Computed values

zircon-type YAsO$_4$ by r2SCAN → energy of formation -2.61 eV/atom
Ba4Hf3O10 (I4/mmm) by r2SCAN+rVV10 → shear modulus 83 GPa, Young's modulus 211 GPa
platinum germanide (PtGe$_2$) (No. 58), (001) facet by r2SCAN → work function 4.71 eV
AcNiZn$_2$ intermetallic (No. 63) by r2SCAN, from the Fermi surface → mean plasma frequency 4.10 eV
ordered Rb$_{0.5}$Na$_{0.5}$TaO$_3$ (No. 123) by r2SCAN+rVV10 → energy of formation -2.91 eV/atom
bismuth indium sulfide (BiIn$_3$S$_4$) (No. 9) by HSE06+D3 → theoretical band gap 1.29 eV
La3Ga5GeO14 (P3) by r2SCAN → volume 12.9 Å³/atom
Ag1 Cu1 Sn1 Te4 Zn1 (No. 82) by r2SCAN (remark: without scattering by electrons) → lattice thermal conductivity along a at 300 K by the Boltzmann equation in r2SCAN 3.66 W/(m K), lattice thermal conductivity along b at 300 K by the Boltzmann equation in r2SCAN 3.66 W/(m K), lattice thermal conductivity along c at 300 K by the Boltzmann equation in r2SCAN 3.04 W/(m K), mean lattice thermal conductivity with one isotope of each element at 300 K by the Boltzmann equation in r2SCAN 3.49 W/(m K), lattice thermal conductivity in its best direction at 300 K by the Boltzmann equation in r2SCAN 3.66 W/(m K)
magnesiochromite (MgCr$_2$O$_4$) by Boltzmann equation in r2SCAN+U (remark: without scattering by spins) → ratio of the best direction's lattice thermal conductivity to the worst's at 300 K by the Boltzmann equation in r2SCAN+U 1.00, lattice thermal conductivity in its worst direction at 300 K by the Boltzmann equation in r2SCAN+U 58.84 W/(m K), mean lattice thermal conductivity in r2SCAN+U at 300 K 58.84 W/(m K)
LaMoO4 (P21/c) by r2SCANh → static permittivity 23.7
As2 Mo2 O12 Sr1(010) slab (No. 14) by r2SCAN+rVV10 → surface energy 0.49 J/m2
MgSiO$_3$ orthopyroxene by r2SCAN → highest vibration at Γ, without the longitudinal shift 1151 cm⁻¹, share of the strongest infrared line between 770 and 1250 cm⁻¹ in the strength of all 13 %, strength of the strongest infrared line between 770 and 1250 cm⁻¹ 442 km/mol per formula unit, strength per volume of all the infrared lines between 770 and 1250 cm⁻¹ 34.20 km/mol per Å³, strongest infrared line between 770 and 1250 cm⁻¹ 935 cm⁻¹; vs lab value: highest zone-centre phonon 1152 cm⁻¹ (60 K, polarised infrared reflectance)
Cl5 Cs2 Ir1 O1 (No. 107) by HSE06 → theoretical least direct gap 2.71 eV
lanthanum zinc antimonide (La$_2$ZnSb$_4$) (No. 115) by r2SCAN, with independent particles → film's extinction coefficient k at 365 nm 2.74, film's refractive index n at 365 nm 2.92
La3Si4 (Immm) by r2SCAN → shear modulus 49 GPa, Young's modulus 121 GPa
MgIr$_2$Be$_2$ intermetallic (No. 127) by r2SCAN → energy of formation -0.58 eV/atom